trigonal LaZrPd₂Sb₂ (space group P3̄m1); r²SCAN (remark: doubtful: the average over energy may be far from the value at the Fermi level itself, and can even change the other way); D(E) averaged from about 0.2 eV below to about 0.2 eV above EF 0.513 states/eV per atom
hexagonal InAuO₂ (space group P6₃/mmc); HSE; lowest Γ-point phonon frequency excluding acoustic modes (imaginary reported as negative) 37.05 1/cm
orthorhombic InGa₃Sb₄ (space group Pmm2); r²SCANh; theoretical lowest direct bandgap 0.666 eV; vs measured: Ga0.75In0.25Sb (alloy, F-43m): band gap 0.5 eV (polycrystal, 300 K, electrical and optical)
orthorhombic Nb₂TiC₃ (space group Immm); GGA-PBEsol; resistivity ρ at 300 K 16.9 uOhm cm
monoclinic Li₅InO₄ (space group C2/m); GGA-PBEsol; E_form -1.76 eV per atom
chalcopyrite CuGaTe₂, +0.75% uniaxial strain along [001]; HSE; unit cell dimension a 6.047 angstrom; c-axis lattice parameter 12.12 angstrom; crystallographic density Dx 5.821 g cm⁻³; average nearest-neighbor distance 2.609 angstrom; distance from tellurium to the closest atom in its first coordination shell 2.597 angstrom; d_max from Te to its first coordination shell 2.644 angstrom; vs measured: unstrained CuGaTe2 (chalcopyrite, I-42d): a = 6 Å (300 K), density 5.99 g/cm³
Ag5Pt (space group Pmmm); GGA-PBEsol (remark: without LO-TO splitting); highest phonon wavenumber at q = 0 (without LO–TO splitting) 183 1/cm
ZrPtSn (space group F-43m), +1.5% uniaxial strain along [001]; DSH; theoretical lowest direct bandgap 1.737 eV
hexagonal Y₃Sc₃RhSi₂ (space group P6̄2m); GGA-PBEsol (remark: without LO-TO splitting); highest phonon wavenumber at q = 0 (without LO–TO splitting) 261 1/cm
Ag2Ga2SeSTe2 (space group C2), -0.5% biaxial strain in the (001) plane; GGA-PBEsol; E(ε) − E(0) 0.288 meV per atom; mean in-plane stress σ∥ (positive = tensile) -0.357 GPa
rhombohedral CaB₂SiO₆ (space group R3̄), -1% biaxial strain in the (11-20) plane; r²SCAN; c-axis lattice parameter 15.16 angstrom; crystallographic density Dx 3.324 g cm⁻³; average nearest-neighbor distance 1.510 angstrom; distance from silicon to the closest atom in its first coordination shell 1.771 angstrom; d_max from Si to its first coordination shell 1.792 angstrom; strain along the (112̄0) plane normal 0.522 %
ZrSeS4 (space group P2/m); HSE06+D3(BJ); mean atomic volume 20.8 Å^3/atom
NbVO5 (space group Ama2); HSE03; aggregate shear-wave velocity VS 1.982 km s⁻¹; Debye characteristic temperature from elastic data 246.3 K
tetragonal CoPt₅Ni₂ (space group I4/mmm); N12; mean atomic volume 13.6 Å^3/atom
triclinic Na₅LiCl₃Br₃ (space group P1); BEEF-vdW (remark: doubtful: it includes the strain energy of another functional's geometry); E_form -1.81 eV per atom
orthorhombic CaPtPb₂O₆ (space group Cmmm), at 7.5 GPa; PET-OMat-S (machine-learned potential); lowest Γ-point phonon frequency excluding acoustic modes (imaginary reported as negative) 73.39 1/cm
tetragonal Ag₅Al (space group P4/mmm), +0.75% uniaxial strain along [100]; HSE; lowest Γ-point phonon frequency excluding acoustic modes (imaginary reported as negative) 56.96 1/cm
tetragonal La₂VAsO₈ (space group I4̄m2); PET-OMAD-S (machine-learned potential); GH 30.28 GPa; Young's modulus (Voigt–Reuss–Hill average) 75.25 GPa; frequency of the highest optical mode at Γ in the computed cell 843.9 1/cm; mixing enthalpy with respect to I41/amd LaVO₄ and I41/amd LaAsO₄ -2.427 meV per atom; Hill-averaged Poisson ratio 0.243; polycrystalline longitudinal elastic wave velocity vl 4.319 km s⁻¹
1T-HfSe2 (space group P-3m1); sX-LDA; theoretical VBM–CBM gap 0.75 eV; vs measured: band gap 1.1 eV
BaRuAs (space group P4/nmm); HSE; single-crystal elastic constant C33 30.90 GPa; single-crystal elastic constant C44 5.09 GPa; Hill-averaged Poisson ratio 0.251
rhombohedral LaCuS₂ (space group R3̄m); HSE12; theoretical lowest direct bandgap 4.039 eV
CsNO3 (space group Pmmn), +1% biaxial strain in the (100) plane; SOGGA; mean atomic volume 17.4 Å^3/atom; vs measured: unstrained CsNO3 (P31): volume 18.00 Å³/atom (diffraction)
orthorhombic La₂PtAuZn₄ (space group Amm2); SevenNet-l3i5 (machine-learned potential); lowest Γ-point phonon frequency excluding acoustic modes (imaginary reported as negative) 42.80 1/cm
hexagonal ScCuIn (space group P6₃/mmc); GGA-PBEsol; D(E) averaged from about 0.2 eV below to about 0.2 eV above EF 0.718 states/eV per atom; GH 44.62 GPa; Young's modulus (Voigt–Reuss–Hill average) 114.9 GPa; single-crystal elastic constant C11 172.8 GPa; single-crystal elastic constant C12 82.13 GPa; single-crystal elastic constant C13 59.12 GPa